Computed values

Formula & Space group & Theory & Remark & Result & expt. \\
\hline
AsSZr & Immm & r2SCAN meta-GGA & - & formation energy from the elements -1.42 eV/atom & - \\
Na2MgTiS4 & I-4 & r²SCAN+rVV10 & - & pressure derivative of the average refractive index (dn/dP) 27.94 10⁻³ per GPa; stress-optical constant C_max 94.2 per TPa; maximum acousto-optic figure of merit M2 for longitudinal waves 23.82 10⁻¹⁵ s³/kg; maximum Brillouin figure of merit n⁷p²/(ρv) 658.9 10⁻⁹ m² s/kg & - \\
CoSbS & P213 & r2SCAN meta-GGA & - & volume per atom 16.5 Å^3/atom & CoSbS (Pmn21): volume 17.15 Å³/atom (diffraction) \\
AsNaS2 & P21/c & r²SCAN+rVV10 & - & volume per atom 21.9 Å^3/atom & volume 23.00 Å³/atom (diffraction) \\
F3K & P4/mbm & r2SCAN meta-GGA & - & pressure derivative of the average refractive index (dn/dP) 21.74 10⁻³ per GPa; stress-optical constant C_max 207.68 per TPa; maximum acousto-optic figure of merit M2 for longitudinal waves 41.49 10⁻¹⁵ s³/kg; maximum Brillouin figure of merit n⁷p²/(ρv) 1186.4 10⁻⁹ m² s/kg & - \\
LiAsSe2 & Cc & r2SCAN meta-GGA & - & magnetization M 0.00 Bohr magnetons per atom & - \\
Hg2La & P6/mmm & r2SCAN meta-GGA & - & ρ 11.26 g/cm^3; E_hull (compound itself excluded from the hull) -23 meV per atom; energy of cohesion 2.20 eV/atom; density of states at the Fermi level 0.70 per eV per atom & - \\
Rh2Tc & P-6m2 & phonons alone in PBEsol, at 300 K & - & electron mean free path at 300 K 6.5 nm & - \\
AuRa3 & P-3m1 & r2SCAN meta-GGA & - & volume per atom 59.9 Å^3/atom & - \\
berndtite (S2Sn) & P-3m1 & G₀W₀@r²SCAN & - & minimum direct gap from r²SCAN-based G₀W₀ 2.96 eV; energy difference between the lowest direct and fundamental quasiparticle gaps (G₀W₀, r²SCAN starting point) 0.37 eV & smallest direct gap 2.88 eV (CdI2 type, single crystal, forbidden direct transitions, optical absorption) \\
WO3 & Ima2 & r2SCAN meta-GGA & - & volume per atom 13.6 Å^3/atom & WO3 (P21/c): volume 13.24 Å³/atom (diffraction) \\
MnFe3Rh4 & R-3m & r2SCAN meta-GGA & - & highest magnetic moment on any atom 3.95 μB; saturation magnetic polarisation Js 1.96 T; abs(P(EF)) 61 %; lowest energy among non-FM spin configurations, referenced to FM 23 meV per magnetic atom & - \\
wurtzite SZn & - & r²SCAN, averaged at 300 K & - & mean hole effective mass mh* 1.13 m0 & hole mass 1.4 m_e (along c, top) \\
F6HfZn & Fm-3m & r2SCAN meta-GGA & - & volume per atom 16.2 Å^3/atom & - \\
ZrCl3 & C2/m & r²SCAN+rVV10 & without LO-TO splitting & ω_max(Γ) 349 cm⁻¹ & - \\
CaSO4 & I222 & PBE0 & - & formation energy from the elements -2.29 eV/atom & CaSO4 (orthorhombic, Cmcm): formation enthalpy -1434.1 kJ/mol (298 K) \\